When Mg3GeS4 [Pm-3m, No. 221] is calculated with r2SCAN+rVV10, the K_0 is 79 GPa.

We ran r²SCAN on MgTa5N6 [P6_3/mmc, No. 194] and found that its K_0 is 314 GPa.

We ran r²SCAN on ZnAl [P-6m2, No. 187] and found that its K_0 is 86 GPa.

We ran r2SCAN+rVV10 on K5Bi4InSe2S8 [R-3m, No. 166] and found that its K_0 is 45 GPa.

We ran r²SCAN on NbMoNi3Si [P63mc] and found that its K_0 is 241 GPa.

We ran r²SCAN on Re2CoOs [Cmcm, No. 63] and found that its K_0 is 381 GPa.

We ran r²SCAN on LiTi5Sb3 [P63/mcm] and found that its K_0 is 100 GPa.

When ε-TaN [P-62m, No. 189] is calculated with r²SCAN, the K_0 is 327 GPa. When TaN (P-62m) is measured, the bulk modulus is 288 GPa (powder, synchrotron X-ray diffraction in a diamond anvil cell).

When Cu3Mg3HgSbO8 [R-3m, No. 166] is calculated with r2SCAN+rVV10, the K_0 is 131 GPa.

When Be18ScHf17NbTe18 [Pmm2, No. 25] is calculated with r²SCAN, the K_0 is 52 GPa.

We ran r²SCAN on Zr2VSi2 [P4/mbm, No. 127] and found that its K_0 is 145 GPa.

When WIr2 [P2_1/m, No. 11] is calculated with r²SCAN, the K_0 is 369 GPa.

We ran r2SCAN+rVV10 on ZrAl8C7 [R-3m, No. 166] and found that its K_0 is 180 GPa.

When V4O9 [Pbcn, No. 60] is calculated with r2SCAN+U, the K_0 is 37 GPa.

When Cd2In2Se5 [Pm] is calculated with r2SCAN+rVV10, the K_0 is 38 GPa.

We ran r²SCAN on K3CuF6 [P2_1/c, No. 14] and found that its K_0 is 43 GPa.